Simulation summary

We ran PBEsol on the Hf-Fe-Zn compound Hf<sub>4</sub>FeZn<sub>3</sub> in #123 (↑↓↑↓ spin stacking of (001) planes) and found that its average volume per atom is 17 Å3/atom.
We ran PET-OMat-S (machine-learned potential) on Au3Cd in I4/mmm (+1% uniaxial strain along [110]) and found that its average volume per atom is 19 Å3/atom. In experiments on unstrained Au3Cd (P4/mmm), the volume is 17.46 Å³/atom (diffraction).
We ran PBEsol on chalcopyrite CdSiAs<sub>2</sub> in #122 (uniaxial strain ε = -1% along [001]) and found that its effective mass of electrons is 0.05 m0.
When the indium fluoride In<sub>2</sub>F<sub>3</sub> in #12 (+1.5% (001) biaxial strain, out-of-plane dimension fixed) is calculated with SevenNet-l3i5 (machine-learned potential), the E<sub>strain</sub> is 2.368 meV/atom and the mean biaxial stress (tension positive) is 1.225 GPa.
When C20H14N2 in P-1 is calculated with HSE06+D3, the effective mass of electrons is 3.16 m0.
When HgSbTe<sub>2</sub> in #38 is calculated with HSE06, the calculated energy gap is 0.0 eV.
We ran PBEsol on NaAs<sub>3</sub>O<sub>4</sub>I<sub>2</sub> in #38 (under 8 GPa pressure) and found that its hole eff. mass (directional harmonic avg.) is 0.579 m0.
We ran rev-vdW-DF2 on HfS<sub>6</sub>TiZr in Cm (remark: doubtful) and found that its effective mass of electrons is 0.67 m0.
We ran r2SCAN on the U-Cu-Bi compound U<sub>2</sub>Cu<sub>4</sub>Bi<sub>5</sub> in #139 (remark: not the ground state) and found that its average volume per atom is 24 Å3/atom.
We ran r2SCAN on the V-Al compound V<sub>4</sub>Al<sub>3</sub> in #139 and found that its density of states N(E) averaged over approximately E<sub>F</sub> ± 0.2 eV is 0.542 states/eV per atom.
When PbHg<sub>4</sub>S<sub>3</sub>Se<sub>2</sub> in #107 is calculated with PBEsol, the enthalpy of formation is -0.1 eV atom⁻¹.
When the Pd-Sn compound Pd<sub>8</sub>Sn<sub>3</sub> in #12 (under uniaxial strain of +4.5% in the [100] direction, other dimensions fixed) is calculated with r2SCAN, the mean NN distance is 2.778 Å, the shortest Pd nearest-neighbour distance is 2.748 Å and the longest Pd bond length in the first coordination shell is 2.993 Å.